Compound	Space group	System	experiment	Theory	Remark	Result
SrI2 (strontium diiodide)	Fm-3m	under biaxial strain of +3% in the (001) plane	-	DFT-r2SCAN	-	harmonic mean of the directional hole effective masses 0.639 m_e; E_strain 12.87 meV atom⁻¹; mean biaxial stress (tension positive) 1.543 GPa
IrPtSi2	P2_1/m	under biaxial strain of -2.4% in the (001) plane	-	DFT-PBE	-	atomic volume 14.5 A^3/atom
YScAlN3	P3m1	-	-	DFT-PBEsol	-	modulus of rigidity (Hill average) 122.8 GPa; modulus of elasticity (Hill average) 306.6 GPa; single-crystal elastic constant C11 371.9 GPa; single-crystal elastic constant C12 131.2 GPa; single-crystal elastic constant C13 97.88 GPa
ScInN2	P-3m1	-	-	DFT-HSE06	-	computed lowest direct bandgap 2.124 eV
K3TaNb2O9	P4/mmm	-	-	DFT-PBEsol	-	E_f -2.68 eV/atom
InS (indium(II) sulfide)	-	2D slab, in-plane strain: +1%, biaxial	-	PW91	doubtful	electron band mass 0.45 m_e
NiAs-type manganese monotelluride	-	[1-100] axis strained by +1%, remaining dimensions unchanged	-	DFT-PBEsol	doubtful	electronic DOS in a window of about ±0.2 eV centered on the Fermi energy 0.183 states/eV per atom
PdAu4Cu3Sn4	C2/m	3 GPa	-	DFT-r2SCAN	-	electronic DOS in a window of about ±0.4 eV centered on the Fermi energy 0.305 states/eV per atom
Bi (elemental bismuth)	Pmma	initial space group P2/m	-	DFT-PBEsol	-	average Fermi velocity 15.12 10⁵ m/s; energy difference ΔE with respect to the Pmma phase 0.000 meV atom⁻¹
AuInSe2	I4/mcm	-	-	PW91	-	atomic volume 24.0 A^3/atom
GeHfO4	P2_1/m	-	-	DFT-PBEsol	-	computed lowest direct bandgap 4.282 eV
InGa2Al2P5	Imm2	under biaxial strain of -1.2% in the (010) plane	-	DFT (LDA)	-	harmonic mean of the directional hole effective masses 0.261 m_e; E_strain 3.362 meV atom⁻¹; mean biaxial stress (tension positive) -2.118 GPa
Se (elemental selenium)	P3_121	under uniaxial strain of +1% in the [0001] direction	unstrained Se (P3221): volume = 27.10 Å³/atom (diffraction)	PBE+D3(BJ)	-	atomic volume 24.2 A^3/atom
Fe2Co3Ag3	P4mm	-0.75% uniaxial strain along [001]	-	DFT-PBEsol	-	net spin moment 1.29 μ_B/atom
NaS (disodium disulfide)	Fm-3m	-	-	DFT-PBE	doubtful: it includes the strain energy of another functional's geometry	energy difference ΔE with respect to the P63/mmc phase 548.7 meV atom⁻¹
pyrochlore lanthanum zirconium oxide	-	-	-	SCAN	-	electron band mass 1.05 m_e
AlBN2	P-6m2	-	-	rev-vdW-DF2	-	lattice parameter a 2.879 Å; unit cell dimension c 6.236 Å; D_calc 2.441 g cm⁻³; average nearest-neighbour interatomic distance 1.662 Å
LiCo3O6	C2/m	-	-	DFT-PBEsol	-	net spin moment 0.20 μ_B/atom
ReSeTe	-	2D slab	-	DFT-PBE	-	electronic DOS in a window of about ±0.2 eV centered on the Fermi energy 0.824 states/eV per atom
BaPbZr2O6	P4/mmm	+1.6% uniaxial strain along [001]	-	HSE06@PBE	-	computed energy band gap 4.60 eV
ZnRuP2	R3m	-	-	AM05	-	electronic DOS in a window of about ±0.2 eV centered on the Fermi energy 0.705 states/eV per atom; average Fermi velocity 3.856 10⁵ m/s
ZnPbO3	C2/m	-	-	revTPSS	doubtful: it includes the strain energy of another functional's geometry	E_f -1.06 eV/atom
Si2C3	I-4m2	-	-	GFN1-xTB (tight binding)	-	atomic volume 10.0 A^3/atom
tetragonal Ruddlesden-Popper Sr3Hf2O7	I4/mmm	+1.6% biaxial strain in the (001) plane, other dimensions held	-	DFT-r2SCAN	-	average nearest-neighbour interatomic distance 2.204 Å; smallest first-neighbour distance of hafnium 2.063 Å; longest Hf bond length in the first coordination shell 2.087 Å
cubic perovskite BaMoO3	-	-	-	LDA (VWN)	-	electronic DOS in a window of about ±0.2 eV centered on the Fermi energy 0.383 states/eV per atom
LiAlW2O8	P2	under biaxial strain of -2.25% in the (100) plane	-	DFT-PBE	-	longest O bond length in the first coordination shell 2.064 Å; εzz (z normal to the (100) plane) 1.668 %
La2NiSiSe6	P4/mmm	5 GPa	-	DFT-PBEsol	-	atomic volume 20.7 A^3/atom
Ba2RuNbO6	P4/mmm	under uniaxial strain of +1% in the [110] direction	-	DFT-r2SCAN	-	avg. transverse strain εT -0.263 %
HfTaMoC3	C2/c	-	-	DFT-PBE	-	smallest first-neighbour distance of carbon 2.203 Å; longest C bond length in the first coordination shell 2.285 Å
Ge7Si3	R3m	-	-	DFT-PBEsol	-	lattice parameter a 3.965 Å; unit cell dimension c 48.56 Å; D_calc 4.466 g cm⁻³; average nearest-neighbour interatomic distance 2.417 Å; smallest first-neighbour distance of silicon 2.402 Å; longest Si bond length in the first coordination shell 2.419 Å
Sc3GaP4	Cm	-	-	PET-MAD-S 1.6 (machine-learned potential)	-	bulk elastic modulus 72 GPa
vacancy-ordered double perovskite cesium chlorostannate	-	under biaxial strain of -3% in the (001) plane	unstrained Cs2SnCl6 (vacancy-ordered double perovskite, Fm-3m): band gap = 3.9 eV	GW (G₀W₀@PBE)	-	computed lowest direct bandgap 4.892 eV